Simulation summary

W₂Pt₃Pd(110) in No. 25, 9.0 Å film by r2SCAN → E_surf 2.15 J m⁻²
TiSnPt₂Se₈ in No. 12 by rVV10 (remark: doubtful: it relaxed to a cell whose proportions differ from the given one's by over 8%) → DOS near EF (about ±0.4 eV) 0.324 states/eV per atom
PtAl₄Ge, (101) film, about 14 Å thick (on the ordered crystal's own axes) by r2SCAN (remark: doubtful) → work function Φ 4.01 eV
AuAsO₄(100) in No. 82, 6.0 Å film by PBEsol → E_surf 0.33 J m⁻²
Ca8Rh in Fm-3m by PBEsol → enthalpy of formation -0.12 eV atom⁻¹
Pd3Te2 in R32 by HSE06 (remark: doubtful: it includes the strain energy of another functional's geometry) → enthalpy of formation -0.55 eV atom⁻¹
YbNi₂Sn in No. 221 by HSE06 → enthalpy of formation -0.15 eV atom⁻¹
CuAs₇PS₇Br in No. 14, point defect Se_Br, 1 in 4 by LDA (remark: doubtful) → total spin moment per cell 0.425 Bohr magnetons, maximum local spin moment 0.089 Bohr magnetons
CsCl-type PdCu, point defect Na_Pd, 1 in 16 by PBEsol (remark: doubtful: the average over energy may be far from the value at the Fermi level itself, and can even change the other way) → DOS near EF (about ±0.4 eV) 0.795 states/eV per atom
MgMn2P2O8F2 in P1, neutral F vacancy (next to 1 Mg and 1 Mn), 30-atom cell, from the pure elements by LDA (remark: doubtful: it includes the strain energy of another functional's geometry) → defect formation energy 4.85 eV
La2Co3Ir in R-3m by rMS-RPBEl (remark: doubtful: it includes the strain energy of another functional's geometry) → ΔH_mix relative to LaIr₂ (Fd3̄m) and LaCo₂ (Fd3̄m) 19.42 meV per atom
Ta₃Mo₂(110) in No. 139, 6.8 Å film by r²SCAN+SOC → work function Φ 4.72 eV
Fe in R-3m, (0001) surface, 3.9 Å film by AM05 (remark: doubtful: it includes the strain energy of another functional's geometry) → E_surf 3.31 J m⁻²; vs experiment: Fe (δ, Im-3m): mean surface energy 2.08 J/m² (polycrystal)
InAl2NAs2 in Cm, S substituting for N, 1 in 6 by r²SCAN+rVV10 → DOS near EF (about ±0.4 eV) 0.092 states/eV per atom
Ru2Pt2NiAl5 in P4/mmm, neutral Al-on-Pt antisite, 40-atom cell by r²SCAN+SOC → DOS near EF (about ±0.4 eV) 0.353 states/eV per atom
SrO(101̄1) in No. 194, 14.9 Å film by HSE06 → electron affinity 2.24 eV; vs experiment: SrO (Fm-3m): electron affinity 1 eV
MgY₂HfO₆(010) in No. 14, 11.3 Å film by r²SCAN+D3(BJ) → E_vac − E_VBM 6.12 eV
BaSrAg2Te2F2 in P4mm, Cl substituting for F, 1 in 8 by r²SCAN+D4+SOC → substitution energy 2.63 eV
Ag₂Al(010) in No. 11, 10.4 Å film by r²SCAN+SOC → work function Φ 4.11 eV
Al₂VO₅(001) in No. 63, 14.3 Å film by PBEsol+DMFT → largest long-lived d-shell local moment in the paramagnetic state 1.012 Bohr magnetons, largest equal-time local magnetic moment of any d shell 1.592 Bohr magnetons
Ge₂Si₇C(112̄0) in No. 160, 7.5 Å film by SCAN+rVV10 (remark: doubtful: it includes the strain energy of another functional's geometry) → E_surf 1.26 J m⁻²
Zr₅Te₆ in No. 164, point defect Mg_Zr (site 1 of 4), 1 in 15 by HSE06 → substitution energy 1.90 eV
ordered Ge₀.₆₈₇₅Si₀.₃₁₂₅ in No. 8, point defect Sb_Ge (site 8 of 11), 1 in 33 by r2SCAN → a 6.873 Å, unit-cell parameter b 3.980 Å, unit-cell parameter c 25.93 Å, doped-site bond distance d_avg, averaged over the 4 nearest neighbours 2.602 Å, relative variation of the volume per atom 1.111 %
Zr₂ZnN(001) in No. 63, 6.6 Å film by PET-MAD-S 1.6 (machine-learned potential) → E_surf 1.81 J m⁻²
InSiTe₃, sheet by r2SCAN → electron affinity 4.38 eV
Fe₃O₄ in No. 38, point defect Ga_Fe (site 1 of 2), 1 in 18 by r²SCAN+rVV10 → DOS near EF (about ±0.4 eV) 0.243 states/eV per atom, spin polarization P close to the Fermi level -19.13 %, total spin moment per cell 5.003 Bohr magnetons, maximum local spin moment 3.895 Bohr magnetons
GeSi₁₁ in No. 157, neutral point defect V_Si (site 5 of 5), 36-atom cell, Si-rich by PBEsol → defect formation energy 3.15 eV
RhCo₂Ni₂Al₅(110) in No. 123, 8.1 Å film by mBEEF → work function Φ 4.98 eV
TiMoSn(110) in No. 139, 6.7 Å film by HSE06 → calculated E_gap 0.00 eV
delafossite ScCuO₂(112̄0) in No. 166, 4.8 Å film by HISS → calculated minimum direct band gap 3.932 eV; vs experiment: bulk ScCuO2 (3-layer polytype, R-3m): optical gap 3.88 eV (powder, UV-vis absorption spectra)
SnNb2O6 in C2/c, V substituting for Nb, 1 in 8 by DSH → calculated widest gap in the density of states around EF 2.525 eV, calculated E_LUMO − E_HOMO 2.525 eV; vs experiment: undoped SnNb2O6 (C2/c): band gap 2.4 eV
MnCo in No. 164 by PBEsol → mean atomic volume 10.1 Å^3/atom